{"formula": "ErV2Al20", "sg": "#227", "xc": "DFT-r2SCAN", "G-modulus [GPa]": 65.1, "elastic modulus (E) [GPa]": 161, "Poisson's ratio (μ)": 0.24, "D_calc [g/cm^3]": 3.62, "bulk modulus [GPa]": 102, "Ranganathan–Ostoja-Starzewski anisotropy index": 0.04}
{"formula": "C12H13NO3S", "sg": "P21", "xc": "r²SCAN+rVV10", "number of electrons in occupied 2p states per N atom": 3.9, "VBM-referenced center of mass of the occupied N 2p partial DOS [eV]": -4.94, "number of electrons in occupied 3p states per S atom": 3.9, "VBM-referenced center of mass of the occupied S 3p partial DOS [eV]": -2.45}
{"formula": "Hf5C4O", "sg": "#12", "xc": "DFT-r2SCAN", "imaginary part of the interband dielectric function at 0.5 eV": 26, "imaginary part of the interband dielectric function at 0.75 eV": 7.4, "imaginary part of the interband dielectric function at 1 eV": 3.3, "imaginary part of the interband dielectric function at 1.25 eV": 5.7, "imaginary part of the interband dielectric function at 1.5 eV": 9.6, "imaginary part of the interband dielectric function at 2 eV": 6.6}
{"formula": "K5Te3", "sg": "#87", "xc": "r²SCAN+rVV10", "m* of holes parallel to the (001) plane [mₑ]": 5.9, "c-axis hole mass m_h,c [mₑ]": 2.8}
{"formula": "Y3Sc3In2", "sg": "#47", "xc": "DFT-r2SCAN", "number of electrons in occupied 5p states per In atom": 2.7, "DOS-weighted average of E − E_F over occupied In 5p states [eV]": -1.78}
{"formula": "Na3TlTh2Te6", "sg": "C2/m", "xc": "r²SCAN+rVV10", "distance between the nearest thorium and tellurium atoms [Å]": 2.97, "distance between the nearest sodium and tellurium atoms [Å]": 3.15, "distance between the nearest thallium and tellurium atoms [Å]": 3.36}
{"formula": "SrAg8Ga4", "sg": "#139", "xc": "DFT-r2SCAN", "Sr 4d partial density of states at the Fermi level per eV per Sr atom": 0.47, "Ag 4d partial density of states at the Fermi level per eV per Ag atom": 0.044, "Ga 4s partial density of states at the Fermi level per eV per Ga atom": 0.073, "Ga 4p partial density of states at the Fermi level per eV per Ga atom": 0.34}
{"formula": "Ca3Au3Al8", "sg": "#12", "xc": "DFT-r2SCAN", "imaginary part of the interband dielectric function at 0.5 eV": 54, "imaginary part of the interband dielectric function at 0.75 eV": 37, "imaginary part of the interband dielectric function at 1 eV": 35, "imaginary part of the interband dielectric function at 1.25 eV": 31, "imaginary part of the interband dielectric function at 1.5 eV": 30, "imaginary part of the interband dielectric function at 2 eV": 25}
{"formula": "Pt6SnSb", "sg": "P4/mmm", "xc": "DFT-r2SCAN", "⟨V_Bader⟩(Pt) [Å³]": 17.2, "⟨V_Bader⟩(Sn) [Å³]": 13.6, "⟨V_Bader⟩(Sb) [Å³]": 15.2}
{"formula": "KNa2ScBr6", "sg": "#146", "xc": "DFT-r2SCAN", "r2SCAN-calculated gap in the absence of spin-orbit effects [eV]": 3.81}
{"formula": "CuRuO3", "sg": "Im-3", "xc": "DFT-r2SCAN", "magnetic moment on the ruthenium atom [μ_B]": 1.02, "magnetic moment on the oxygen atom [μ_B]": 0.12}
{"formula": "BaPdPtSn", "sg": "#160", "xc": "DFT-r2SCAN", "reflectance at 450 nm [%]": 40, "reflectance at 550 nm [%]": 48, "reflectance at 633 nm [%]": 50, "reflectance at 650 nm [%]": 51}
{"formula": "In3Te", "sg": "#123", "xc": "r²SCAN+rVV10", "CIELAB lightness L*": 87, "a* value": 1, "CIELAB yellow-blue coordinate b*": 1, "C* (CIELAB color)": 1}
{"formula": "C14H14Cu2I2N4", "sg": "P-1", "xc": "r²SCAN+rVV10", "DOS effective mass m*_DOS (holes) [mₑ]": 7.8, "300 K effective density of valence-band states N_V [cm^-3]": 5.4e+20, "splitting of the top two valence bands [eV]": 0.11}
{"formula": "Ac3GaSi3", "sg": "Imm2", "xc": "DFT-r2SCAN", "magnetic moment per atom [μ_B/atom]": 0.1}
{"formula": "ZnInMoF6", "sg": "#149", "xc": "r²SCAN+U", "electric field gradient V_zz at Zn [×10²¹ V/m²]": 1.62, "EFG asymmetry parameter η at the Zn site": 0.00, "magnitude of C_Q(Zn) [MHz]": 4.78, "highest zero-field quadrupole resonance frequency of the Zn nuclei [MHz]": 1.43, "electric field gradient V_zz at In [×10²¹ V/m²]": -2.51, "EFG asymmetry parameter η at the In site": 0.00}
{"formula": "RbH", "sg": "Pm-3m", "xc": "DFT-HSE06", "calculated smallest direct band-gap energy E_g,dir [eV]": 4.30, "calculated E_gap with SO coupling [eV]": 3.32, "expt.": "RbH (Fm-3m): optical gap 4.91 eV (at an unstated temperature, by optical transmission)"}
{"formula": "Ra6NpO8", "sg": "Fm-3m", "xc": "DFT-r2SCAN", "magnetic moment on the neptunium atom [μ_B]": 2.06}
{"formula": "NaMgCo2F8", "sg": "#65", "xc": "r²SCAN+U", "⟨V_Bader⟩(Na) [Å³]": 7.3, "⟨V_Bader⟩(Mg) [Å³]": 4.5, "⟨V_Bader⟩(Co) [Å³]": 8.4, "⟨V_Bader⟩(F) [Å³]": 13.9}
{"formula": "wurtzite MgTe", "sg": "#186", "xc": "r²SCAN+rVV10", "bulk modulus B [GPa]": 38}
{"formula": "C12H8N6O2S", "sg": "#15", "xc": "r²SCAN+rVV10", "distance between the nearest carbon and hydrogen atoms [Å]": 1.08, "minimum N–N interatomic distance [Å]": 1.27, "distance between the nearest carbon and nitrogen atoms [Å]": 1.38, "distance between the nearest oxygen and sulfur atoms [Å]": 1.42}
{"formula": "In4GaSn", "sg": "#123", "xc": "DFT-r2SCAN", "electric field gradient V_zz at Ga [×10²¹ V/m²]": -0.74, "EFG asymmetry parameter η at the Ga site": 0.00, "magnitude of C_Q(Ga) [MHz]": 3.04, "highest zero-field quadrupole resonance frequency of the Ga nuclei [MHz]": 1.52, "electric field gradient V_zz at Sn [×10²¹ V/m²]": 1.61, "EFG asymmetry parameter η at the Sn site": 0.00}
{"formula": "UO2Br", "sg": "#63", "xc": "r²SCAN+rVV10 shifted to the HSE06 gap", "direct optical absorption onset E_onset at 1 μm⁻¹ [eV]": 3.22, "calculated energy difference ΔE (absorption onset minus band gap) [eV]": 0.25, "direct optical absorption onset E_onset at 10 μm⁻¹ [eV]": 4.09, "coefficient of direct absorption for 589 nm light [per μm]": 0.00, "ideal solar conversion efficiency of a 0.5 micron thick PV cell without phonon-assisted absorption [%]": 3.2}
{"formula": "PrNd4N5", "sg": "#79", "xc": "DFT-r2SCAN", "remark": "4f levels left out", "hull distance [meV/atom]": 0.0, "D_calc [g/cm^3]": 7.58}
{"formula": "La8C3NCl4", "sg": "#166", "xc": "DFT-r2SCAN", "La 5d partial density of states at the Fermi level per eV per La atom": 0.66, "La 4f partial density of states at the Fermi level per eV per La atom": 0.075, "C 2p partial density of states at the Fermi level per eV per C atom": 0.049, "N 2p partial density of states at the Fermi level per eV per N atom": 0.019, "Cl 3p partial density of states at the Fermi level per eV per Cl atom": 0.027}
{"formula": "CaYRu2Si4", "sg": "#6", "xc": "DFT-r2SCAN", "average volume per atom [Å^3/atom]": 18}
{"formula": "Mg5Cu3", "sg": "#123", "xc": "DFT-r2SCAN", "distance between the nearest magnesium and copper atoms [Å]": 2.70}
{"formula": "Sr2Pt2In", "sg": "#71", "xc": "DFT-r2SCAN", "remark": "metallic, and in good metals electrons carry most of the heat", "electronic contribution to the thermal conductivity at 300 K (Wiedemann–Franz law) [W/(m·K)]": 26, "B/G ratio": 2.44, "longitudinal speed of sound [km s⁻¹]": 3.50, "transverse sound velocity [km s⁻¹]": 1.80, "average elastic wave velocity v_m [km s⁻¹]": 2.01, "θ_D [K]": 205, "minimum lattice thermal conductivity κ_min [W/(m·K)]": 0.46}
{"formula": "ZrTa2B4", "sg": "Immm", "xc": "DFT-r2SCAN", "DOS at the Fermi level (SOC included) [per eV per atom]": 0.13, "E_coh (SOC) [eV atom⁻¹]": 7.42}
{"formula": "NaBaRhH6", "sg": "F-43m", "xc": "DFT-r2SCAN", "average Na Bader charge [e]": 0.87, "average Ba Bader charge [e]": 1.48, "average Rh Bader charge [e]": 0.08, "average H Bader charge [e]": -0.41}
{"formula": "NaCuH3", "sg": "#2", "xc": "r²SCAN shifted to the HSE06 gap", "calculated energy difference ΔE (absorption onset minus band gap) [eV]": 0.32, "direct optical absorption onset E_onset at 10 μm⁻¹ [eV]": 2.99, "coefficient of direct absorption for 589 nm light [per μm]": 0.00, "ideal solar conversion efficiency of a 0.5 micron thick PV cell without phonon-assisted absorption [%]": 6.1}
{"formula": "alpha-AlF3", "sg": "R-3c", "xc": "DFT-r2SCAN", "⟨V_Bader⟩(Al) [Å³]": 3.0, "⟨V_Bader⟩(F) [Å³]": 13.3}